* SmMo$_2$Si$_2$C (P4/mmm): the Hubbard-I limit (on PBEsol, with multiplets scaled to measurement) height of the empty 4f level above the Fermi level 1.33 eV, valence of the lanthanide in the Hubbard-I limit 3
* SmTlPb$_2$ (P4/mmm): the Hubbard-I limit (on PBEsol, with multiplets scaled to measurement) height of the empty 4f level above the Fermi level 0.35 eV, valence of the lanthanide in the Hubbard-I limit 3
* SmHg$_2$Ga$_2$ (I4/mmm): the Hubbard-I limit (on PBEsol, with multiplets scaled to measurement) height of the empty 4f level above the Fermi level 0.40 eV, valence of the lanthanide in the Hubbard-I limit 3
* SmSbSe (P4/nmm): the Hubbard-I limit (on PBEsol, with multiplets scaled to measurement) height of the empty 4f level above the Fermi level 1.53 eV, valence of the lanthanide in the Hubbard-I limit 3
* Sm$_3$ZrSb$_5$ (P6$_3$/mcm): the Hubbard-I limit (on PBEsol, with multiplets scaled to measurement) height of the empty 4f level above the Fermi level 0.92 eV, valence of the lanthanide in the Hubbard-I limit 3
* La3SmAl2 (Fmm2, #42): the Hubbard-I limit (on PBEsol, with multiplets scaled to measurement) height of the empty 4f level above the Fermi level 0.80 eV, valence of the lanthanide in the Hubbard-I limit 3
* Sm$_2$Y$_2$BiSb (I4mm): the Hubbard-I limit (on PBEsol, with multiplets scaled to measurement) height of the empty 4f level above the Fermi level 0.39 eV, valence of the lanthanide in the Hubbard-I limit 3
* SmAu2Ge2 (P4/nmm, #129): the Hubbard-I limit (on PBEsol, with multiplets scaled to measurement) height of the empty 4f level above the Fermi level 0.49 eV, valence of the lanthanide in the Hubbard-I limit 3